Simulation summary

Task: estimate the PBE+D3(BJ) result for VAsCl (space group #38).
Answer: unit cell dimension a 13.22 angstrom, unit-cell parameter b 3.119 angstrom, lattice parameter c 5.136 angstrom, volumetric mass density 5.059 g cm⁻³, average nearest-neighbor distance ⟨d_NN⟩ 2.473 angstrom and shortest As nearest-neighbour distance 2.568 angstrom

Q: What does PBEsol give for Sn2CGe (space group Pmm2) (at 1.5 GPa)?
A: The unit cell dimension a is 3.229 angstrom, the unit-cell parameter b is 4.293 angstrom, the lattice parameter c is 5.987 angstrom, the volumetric mass density is 6.445 g cm⁻³, the average nearest-neighbor distance ⟨d_NN⟩ is 2.220 angstrom and the shortest C nearest-neighbour distance is 1.971 angstrom.

Task: estimate the PBEsol result for the titanium manganese silicide TiMnSi2 (space group #4) (+0.5% uniaxial strain parallel to [001]).
Answer: unit cell dimension a 4.634 angstrom, unit-cell parameter b 4.757 angstrom, lattice parameter c 4.683 angstrom, volumetric mass density 5.119 g cm⁻³, average nearest-neighbor distance ⟨d_NN⟩ 2.364 angstrom and shortest Mn nearest-neighbour distance 2.263 angstrom

Q: What does PBE+D3(BJ) give for the tungsten molybdenum sulfide W2MoS6 (space group #8) ((001) plane strained biaxially by +1.2%)?
A: The unit cell dimension a is 12.32 angstrom, the unit-cell parameter b is 3.194 angstrom, the lattice parameter c is 9.469 angstrom, the volumetric mass density is 6.852 g cm⁻³, the average nearest-neighbor distance ⟨d_NN⟩ is 2.402 angstrom and the shortest W nearest-neighbour distance is 2.395 angstrom.

Q: What does PBE give for the platinum nickel germanide PtNiGe (space group #119) ((001) plane strained biaxially by -0.75%)?
A: The unit cell dimension a is 3.840 angstrom, the lattice parameter c is 6.278 angstrom, the volumetric mass density is 11.71 g cm⁻³, the average nearest-neighbor distance ⟨d_NN⟩ is 2.480 angstrom, the shortest Ge nearest-neighbour distance is 2.480 angstrom and the longest Ge bond length in the first coordination shell is 2.480 angstrom.

As measured, unstrained KPd2O3 (R-3m) has a = 6.073, c = 18.777 Å (293 K, diffraction).
Task: estimate the PBE result for the potassium palladium oxide KPd2O3 (space group #166) ((0001) plane strained biaxially by +1%).
Answer: unit cell dimension a 6.291 angstrom, lattice parameter c 18.44 angstrom, volumetric mass density 4.728 g cm⁻³, average nearest-neighbor distance ⟨d_NN⟩ 2.168 angstrom, shortest K nearest-neighbour distance 2.702 angstrom and longest K bond length in the first coordination shell 2.837 angstrom

Task: estimate the PBEsol result for the titanium vanadium oxide Ti3VO6 (space group #146) (+0.75% uniaxial strain parallel to [11-20]).
Answer: unit cell dimension a 5.000 angstrom, lattice parameter c 13.92 angstrom, volumetric mass density 4.778 g cm⁻³, average nearest-neighbor distance ⟨d_NN⟩ 1.976 angstrom, shortest V nearest-neighbour distance 2.020 angstrom and longest V bond length in the first coordination shell 2.040 angstrom

Q: What does r2SCAN give for GeSb2Se2Te2 (space group I-4m2)?
A: The unit cell dimension a is 5.931 angstrom, the lattice parameter c is 11.33 angstrom, the volumetric mass density is 6.078 g cm⁻³ and the average nearest-neighbor distance ⟨d_NN⟩ is 2.883 angstrom.

Q: What does PBE give for the Dy-Mo-Fe compound DyMo2Fe10 (space group #71)?
A: The unit cell dimension a is 4.717 angstrom, the unit-cell parameter b is 8.509 angstrom and the lattice parameter c is 8.571 angstrom.

Task: estimate the PBE+D3(BJ) result for Ta3NbS7Se (space group P3m1) (-1.5% biaxial strain in the (0001) plane).
Answer: unit cell dimension a 3.269 angstrom, lattice parameter c 23.71 angstrom, volumetric mass density 7.108 g cm⁻³, average nearest-neighbor distance ⟨d_NN⟩ 2.466 angstrom, shortest Se nearest-neighbour distance 2.581 angstrom and longest Se bond length in the first coordination shell 2.581 angstrom

Task: estimate the PBE result for the lithium lanthanum ruthenium oxide LiLaRu2O6 (space group #123) (under 5 GPa).
Answer: unit cell dimension a 3.922 angstrom, lattice parameter c 7.649 angstrom, volumetric mass density 6.265 g cm⁻³, average nearest-neighbor distance ⟨d_NN⟩ 2.080 angstrom, shortest La nearest-neighbour distance 2.618 angstrom and longest La bond length in the first coordination shell 2.773 angstrom

Task: estimate the rVV10 result for the tin zinc sulfide SnZnS2 (space group #6) (-1% uniaxial strain parallel to [100]).
Answer: unit cell dimension a 4.395 angstrom, unit-cell parameter b 3.947 angstrom, lattice parameter c 6.112 angstrom, volumetric mass density 3.997 g cm⁻³, average nearest-neighbor distance ⟨d_NN⟩ 2.397 angstrom and shortest Sn nearest-neighbour distance 2.678 angstrom

Q: What does PBEsol give for WMo3 (space group R-3m)?
A: The unit cell dimension a is 8.871 angstrom, the lattice parameter c is 2.720 angstrom, the volumetric mass density is 12.68 g cm⁻³ and the average nearest-neighbor distance ⟨d_NN⟩ is 2.717 angstrom.

Task: estimate the PBE+D3(BJ) result for ReSTe (space group P-6m2) (at 6 GPa).
Answer: unit cell dimension a 3.228 angstrom, lattice parameter c 12.22 angstrom, volumetric mass density 10.41 g cm⁻³, average nearest-neighbor distance ⟨d_NN⟩ 2.539 angstrom, shortest Re nearest-neighbour distance 2.386 angstrom and longest Re bond length in the first coordination shell 2.692 angstrom

Task: estimate the r2SCAN result for the hafnium tin oxide HfSnO4 (space group #88) (under 8 GPa).
Answer: unit cell dimension a 5.012 angstrom, lattice parameter c 10.36 angstrom, volumetric mass density 9.221 g cm⁻³, average nearest-neighbor distance ⟨d_NN⟩ 1.995 angstrom and minimum Sn–neighbor distance d_min 1.973 angstrom

Task: estimate the PBE result for the titanium vanadium oxide TiVO3 (space group #161) ((11-20) plane strained biaxially by -2.4%).
Answer: unit cell dimension a 4.956 angstrom, lattice parameter c 14.06 angstrom, volumetric mass density 4.805 g cm⁻³, average nearest-neighbor distance ⟨d_NN⟩ 1.976 angstrom, shortest O nearest-neighbour distance 1.970 angstrom and longest O bond length in the first coordination shell 2.097 angstrom

Task: estimate the PBE result for the thallium manganese cobalt iodide Tl2MnCoI6 (space group #164).
Answer: unit cell dimension a 7.969 angstrom, lattice parameter c 6.793 angstrom, volumetric mass density 5.707 g cm⁻³ and average nearest-neighbor distance ⟨d_NN⟩ 2.958 angstrom

Q: What does PBE+U give for the sodium yttrium manganese oxide Na2Y2Mn3O10 (space group #139)?
A: The unit cell dimension a is 3.739 angstrom and the lattice parameter c is 27.93 angstrom.

Experiment gives unstrained Pr2O3 (La2O3 type, P-3m1) a = 3.86, c = 6.018 Å. Experiment gives unstrained Pr2O3 (hexagonal, P-3m1) a density of 7.07 g/cm³.
Q: What does PBEsol give for praseodymium(III) oxide (Pr2O3) (space group #164) (+1.5% uniaxial strain parallel to [1-100])?
A: The unit cell dimension a is 3.816 angstrom, the lattice parameter c is 5.836 angstrom, the volumetric mass density is 7.527 g cm⁻³, the average nearest-neighbor distance ⟨d_NN⟩ is 2.342 angstrom, the shortest Pr nearest-neighbour distance is 2.282 angstrom and the longest Pr bond length in the first coordination shell is 2.660 angstrom.

Task: estimate the PBEsol result for ScTaB2 (space group Pmn21) (-0.75% uniaxial strain along [010]).
Answer: unit cell dimension a 3.139 angstrom, unit-cell parameter b 6.383 angstrom, lattice parameter c 4.712 angstrom, volumetric mass density 8.707 g cm⁻³, average nearest-neighbor distance ⟨d_NN⟩ 2.139 angstrom and shortest Ta nearest-neighbour distance 2.375 angstrom

Experimentally, CoSi2 (Fm-3m) has a = 5.356 Å (CaF2 structure, 298 K) and a density of 4.92 g/cm³ (CaF2 type).
Task: estimate the LDA result for CaF2-type cobalt disilicide.
Answer: unit cell dimension a 5.286 angstrom, volumetric mass density 5.177 g cm⁻³ and average nearest-neighbor distance ⟨d_NN⟩ 2.289 angstrom

Q: What does PBEsol give for ordered InP0.5As0.5 (space group #115)?
A: The unit cell dimension a is 4.226 angstrom, the lattice parameter c is 5.963 angstrom, the volumetric mass density is 5.233 g cm⁻³, the average nearest-neighbor distance ⟨d_NN⟩ is 2.572 angstrom, the shortest As nearest-neighbour distance is 2.614 angstrom and the longest As bond length in the first coordination shell is 2.614 angstrom.

Q: What does PBE+D3(BJ) give for LiSbCl2I2 (space group P3m1) (at 3 GPa)?
A: The unit cell dimension a is 4.514 angstrom, the lattice parameter c is 8.896 angstrom, the volumetric mass density is 4.795 g cm⁻³, the average nearest-neighbor distance ⟨d_NN⟩ is 2.828 angstrom and the mean bond length between the Li site and its 3 nearest neighbours is 2.609 angstrom.

Task: estimate the r2SCAN result for the barium titanium lead oxide Ba2TiPbO6 (space group #38) ((001) plane strained biaxially by +1.5%).
Answer: unit cell dimension a 8.281 angstrom, unit-cell parameter b 6.040 angstrom, lattice parameter c 5.952 angstrom, volumetric mass density 6.980 g cm⁻³, average nearest-neighbor distance ⟨d_NN⟩ 2.135 angstrom and shortest Ba nearest-neighbour distance 2.810 angstrom